DFT results

Crystal	Space group	Case	Theory	Result	lab value
rhombohedral PtTe	R3̄m	substitutional gold impurity at the platinum site (AuPt), site fraction 1/14	DFT (LDA)	electronic density of states near the Fermi level (within about 0.4 eV) 0.454 states/eV per atom	-
ferroelectric LiNbO₃	-	-	DFT-PBE	cell volume per atom 11 Å^3/atom	volume = 10.63 Å³/atom (293 K, diffraction)
monoclinic ordered Mg₀.₇₅Zn₀.₂₅O	C2/m	-	DFT-HSE06	calculated VBM–CBM gap 4.8 eV	-
tetragonal OSn	-	free-standing 2D crystal, 4 layers thick	optB86b-vdW	electron affinity 4.1 eV	OSn (P4/nmm): electron affinity = 3.8 eV (printed film about 4 nm thick, UPS)